First-principles data

CdZn$_{7}$P$_{8}$Se$_{8}$S$_{16}$ (space group C2); HSE06; calculated band gap: 2.75 eV
PtSi (space group P4/nmm); r2SCAN; calculated band gap: 0.00 eV [measured: PtSi (phase not stated): band gap 0 eV (metallic, no gap)]
InAl7Te16O44 (space group P1); r²SCANh; calculated band gap: 4.03 eV
Cu$_{3}$NbTe$_{2}$S$_{2}$ (space group Cmm2); HSE06+D3; calculated band gap: 1.62 eV
AgHf$_{8}$Ti$_{15}$O$_{48}$ (space group Cm); HSE06; calculated band gap: 1.68 eV
Cs8CoAu8I16Br7 (space group P1); HSE06; calculated band gap: 0.29 eV
Ca2SiS4 (space group Pnma); r2SCAN; calculated band gap: 3.54 eV
MgZn$_{3}$S$_{4}$ (space group P$\bar{4}$3m); r²SCAN+rVV10; calculated band gap: 2.93 eV [measured: Zn0.75Mg0.25S (alloy, P63mc): band gap 3.95 eV (film, 300 K, optical transmission)]
Cu3TiS4 (space group I-42m); r²SCAN+rVV10; calculated band gap: 0.00 eV
Ca$_{3}$GeN$_{3}$ (space group R$\bar{3}$); r2SCAN; calculated band gap: 0.80 eV
Al$_{6}$Ge$_{5}$ (space group R$\bar{3}$c); HSE06; calculated band gap: 0.83 eV
RbNaO (space group P4/nmm); HSE06; calculated band gap: 3.68 eV
Ba3SnO5 (space group I4/mcm); HSE06; calculated band gap: 2.90 eV
glaserite-type K$_{3}$YV$_{2}$O$_{8}$; r2SCAN; calculated band gap: 3.80 eV
AgHg$_{2}$AlTe$_{4}$ (space group Pmn2$_{1}$); HSE06+D3; calculated band gap: 1.14 eV
Ba7B4Se13 (space group C2/c); HSE06; calculated band gap: 2.87 eV
HgCdTeSe (space group R3m), start: HSE06; GW (G0W0 from HSE06); calculated band gap: 0.71 eV
Cd$_{2}$Si$_{2}$SbP$_{3}$ (space group C2); HSE06; calculated band gap: 1.46 eV
CaAl$_{5}$ (space group P6/mmm); r2SCAN; calculated band gap: 0.00 eV
SnSi4Te4Se (space group R3m); HSE06; calculated band gap: 0.28 eV
BaSiSe3 (space group C2/m); HSE06; calculated band gap: 2.98 eV
Hf$_{14}$ZrNbO$_{32}$ (space group P1); HSE06; calculated band gap: 1.95 eV
LaAuSb$_{2}$ (space group P4/nmm); r2SCAN; calculated band gap: 0.00 eV [measured: band gap 0 eV (a metal, no gap)]
K$_{2}$Dy$_{4}$Cu$_{4}$S$_{9}$ (space group C2/m); HSE06 (remark: 4f levels left out); calculated band gap: 1.73 eV
CsBiCdTe$_{3}$ (space group Cmcm); HSE06; calculated band gap: 1.31 eV
N2O4 (space group Im-3); HSE06; calculated band gap: 4.60 eV
CdZn2S3 (space group C2221); HSE06; calculated band gap: 2.82 eV
SrIn$_{2}$S$_{4}$ (space group Pnma); HSE06 with spin-orbit coupling; calculated band gap: 2.39 eV
AgHC2O2 (space group P21/c); HSE06; calculated band gap: 2.84 eV
perovskite YScO$_{3}$; G0W0 with spin-orbit coupling; calculated band gap: 7.12 eV [measured: YScO3 (phase not stated): band gap 5.8 eV (film, co-sputtered on Ge)]
Sr$_{2}$BN$_{2}$I (space group P2$_{1}$/m); HSE06; calculated band gap: 3.65 eV
Mg$_{3}$HgS$_{4}$ (space group I$\bar{4}$2m); HSE06; calculated band gap: 3.20 eV